Computed values

Crystal & Symmetry & lab value & Method & Remark & Result \\
\hline
Zn2LaAuTe4 (zinc lanthanum gold telluride) & P2/m & - & HSE06 & doubtful & calculated E_gap 0.35 eV \\
intermetallic Fe14AlSn & Cmmm & - & r2SCAN & - & N(E) within ~0.4 eV of EF 0.636 states/eV per atom; degree of spin polarisation around EF -47.74 %; largest local magnetic moment (spin contribution) 2.913 μ_B \\
zircon-type hafnium silicate & - & volume 10.73 Å³/atom (diffraction) & HSE06 & - & volume per atom 10.7 Å^3/atom \\
Zr4S2Se5Te & P3m1 & - & r2SCAN+D3(BJ) & doubtful & unit-cell parameter c 24.72 Å \\